{"formula": "ReSSe", "sg": "P-6m2", "xc": "r2SCAN+D3(BJ)", "cell parameter a [Å]": 3.291, "cell parameter along the c axis [Å]": 12.24, "theoretical density [g/cm^3]": 8.597, "mean nearest-neighbour (NN) spacing [Å]": 2.447}
{"formula": "IrNiPt2Si4", "sg": "Pm", "case": "ε_[001] = -1.5%, uniaxial", "xc": "PET-MAD-S 1.6 (machine-learned potential)", "cell volume per atom [Å³ per atom]": 14.1}
{"formula": "Ba2PbSnO6", "sg": "Fm-3m", "xc": "GGA-PBE", "remark": "doubtful", "polycrystalline longitudinal sound velocity [km/s]": 5.335, "isotropic aggregate V_S [km/s]": 3.137, "Debye temperature derived from elastic moduli [K]": 414.3}
{"formula": "BiSbTe3", "case": "free-standing 2D crystal, in-plane ε_xx = ε_yy = +1.5%", "xc": "r2SCAN+D4", "elastic strain energy [meV atom⁻¹]": 3.382, "mean in-plane 2D stress (positive = tensile) [N/m]": 1.122}
{"formula": "Ag2BrCl2Li", "sg": "P3m1", "case": "-1.5% equibiaxial strain in (0001)", "xc": "GGA-PBEsol", "cell volume per atom [Å³ per atom]": 19.9}
{"formula": "HfO6RuSr2", "sg": "P4/mmm", "xc": "HSEsol", "remark": "doubtful: the run may have ended in a false, metastable or unconverged electronic or spin state", "net spin moment [Bohr magnetons per atom]": 0.10}
{"formula": "Fe3Ni4Hg", "sg": "Pmmm", "xc": "vdW-DF-cx", "net spin moment [Bohr magnetons per atom]": 1.30}
{"formula": "AgBiS2", "sg": "R-3m", "case": "ε_[11-20] = +1.2%, uniaxial", "xc": "GGA-PBEsol", "lowest optical phonon frequency at Γ (imaginary shown as negative) [cm^-1]": 67.72}
{"formula": "Br6GeMg", "case": "free-standing 2D crystal", "xc": "GGA-PBEsol", "electron affinity [eV]": 5.40}
{"formula": "Ge2O8TiZr", "sg": "P2", "case": "+1.5% equibiaxial strain in (001)", "xc": "GGA-PBE", "cell volume per atom [Å³ per atom]": 12.2}
{"formula": "CrSnTe3", "sg": "R-3", "xc": "r2SCANh", "net spin moment [Bohr magnetons per atom]": 0.60}
{"formula": "GeN2Zr", "sg": "P4/mmm", "xc": "PET-OMat-S (machine-learned potential)", "cell volume per atom [Å³ per atom]": 12.2}
{"formula": "GeSi", "sg": "P1", "xc": "SevenNet-0 (machine-learned potential)", "remark": "doubtful; without LO-TO splitting", "highest Γ-point phonon frequency [cm^-1]": 356, "observed": "Si0.5Ge0.5 (diamond-type random alloy, Fd-3m): highest zone-centre phonon 490 cm⁻¹ (film, 300 K, Raman scattering)"}
{"formula": "In3GaSe4", "sg": "P3m1", "case": "-2% biaxial strain in the (10-10) plane", "xc": "PBE+D3(BJ)", "theoretical E_gap [eV]": 0.21}
{"formula": "D022 Al3Nb", "sg": "I4/mmm", "case": "under 3 GPa", "xc": "GGA-PBE", "cell volume per atom [Å³ per atom]": 15.7}
{"formula": "Nb2O8TiW", "sg": "Pm", "xc": "DFT-LDA", "average DOS within approximately ±0.4 eV of the Fermi level [states/eV per atom]": 0.487}